First-principles data

We ran HSE06 on a slab cut parallel to the (001) plane of Ni3GeSi2 (~8 Å thick ({101} of the parent tetragonal lattice)) and found that its density of states within about 0.2 eV of the Fermi energy is 0.310 states/eV per atom.
When a (100)-oriented surface of GaAl2PAs2 in Immm, #71 (7.2 Å thick layer) is calculated with LDA, the computed VBM–CBM gap is 0.00 eV.
We ran HLE17 on the (110) surface of CuSnSb2 in I-42d (10.9 Å film) and found that its density of states within about 0.2 eV of the Fermi energy is 0.388 states/eV per atom.
We ran r²SCAN on a neutral B_i center in La2Au7Al3 in P2/m, #10 (24-atom supercell) and found that its maximum host-atom displacement Δr_max is 0.949 Å.
When NiPtAl in Pnma, #62 is calculated with PET-OMat-S (machine-learned potential), the volume is 13.3 Å³/atom.
We ran GGA-PBEsol on a neutral Vac_Y center in Y3PtAl3Si2 in P-62m, #189 (27-atom cell, chemical potentials of the pure elements) and found that its energy of formation is 3.05 eV.
When RuRh5Al6 in Immm, #71 is calculated with rev-vdW-DF2, the density of states within about 0.4 eV of the Fermi energy is 0.174 states/eV per atom.
We ran OFR2 on a neutral Si_Ta center in ZrTiTa2Si8 in Amm2, #38 (36-atom cell, chemical potentials of the pure elements) (remark: doubtful: it includes the strain energy of another functional's geometry) and found that its energy of formation is 2.88 eV.
When Ga4Al4AsPSb6 in Cm, #8 is calculated with PET-OMAD-S (machine-learned potential), the volume is 27.0 Å³/atom.
We ran GGA-PBEsol on Nb2MnFe2Al in Cmcm, #63 and found that its density of states within about 0.4 eV of the Fermi energy is 0.922 states/eV per atom, its spin polarisation in the vicinity of the Fermi level is 26.23 %, its modulus of rigidity (Hill average) is 106.9 GPa, its aggregate Young's modulus Y (VRH) is 274.5 GPa, its max. Γ phonon freq. (computed cell) is 451.1 cm-1 and its maximum local spin moment is 1.460 Bohr magnetons.
We ran HSE12s on MnAl in Pm-3m, #221 and found that its density of states within about 0.4 eV of the Fermi energy is 0.290 states/eV per atom, its spin polarisation in the vicinity of the Fermi level is -45.30 % and its maximum local spin moment is 3.745 Bohr magnetons. As measured, MnAl (τ, P4/mmm) has an ordered moment of 1.94 μB (for Mn).
When Li2MnBr2Cl2 in Pmm2, #25 is calculated with GGA-PBEsol, the Debye temperature (elastic) is 245.2 K.
When a (001)-oriented surface of UCrO4 in P21/c, #14 (8.0 Å thick layer) is calculated with HSE06, the maximum local spin moment is 2.424 Bohr magnetons.
When V2CuGa in P21/m, #11 is calculated with GGA-PBEsol, the lowest optical phonon frequency at Γ (imaginary shown as negative) is 77.88 cm-1.
When a neutral Pd_Ga center in Pd4Cu3Ga in I4/mmm, #139 (32-atom supercell) is calculated with r²SCAN, the density of states within about 0.4 eV of the Fermi energy is 0.349 states/eV per atom.
When a (010)-oriented surface of TiCoP in Pnma, #62 (5.3 Å thick layer) is calculated with HSE06 (remark: doubtful: it includes the strain energy of another functional's geometry), the surface energy σ is 2.88 J/m2.
When an isolated sheet of Mo5S7SeTe2 in Cm, #8 (2 monolayers) is calculated with rVV10 (remark: doubtful), the E_vac − E_CBM is 4.42 eV.
When Ag2PbBr4 in C2/m is calculated with GGA-PBEsol (remark: without LO-TO splitting), the highest Γ-point phonon frequency is 163 cm-1.
When a Lu_Nb center in NbS in P3m1, #156 (1 out of 18) is calculated with TM, the density of states within about 0.4 eV of the Fermi energy is 0.610 states/eV per atom.
When Fe2P in Pnma, #62 is calculated with HSE06, the magnetization M is 1.03 μB/atom. Experimentally, Fe2P (hexagonal Fe2P type, P-62m) has a saturation moment per atom of 0.9567 μB (magnetisation).
When BaLuAuTe3 in Cmcm, #63 is calculated with r²SCAN, the electron band mass is 0.61 m₀.
When a neutral Vac_W center (site 2 of 2) in W2TiMoTe8 in P3m1, #156 (36-atom cell, chemical potentials of the pure elements) is calculated with rVV10, the energy of formation is 2.44 eV.
When the (110) surface of Ru2CoCuAl4 in P4mm (10.5 Å film) is calculated with PET-OMat-S (machine-learned potential), the surface energy σ is 1.82 J/m2.
When a (010)-oriented surface of CaAgGe2 in P21/m, #11 (4.2 Å thick layer) is calculated with vdW-DF2, the density of states within about 0.2 eV of the Fermi energy is 0.775 states/eV per atom.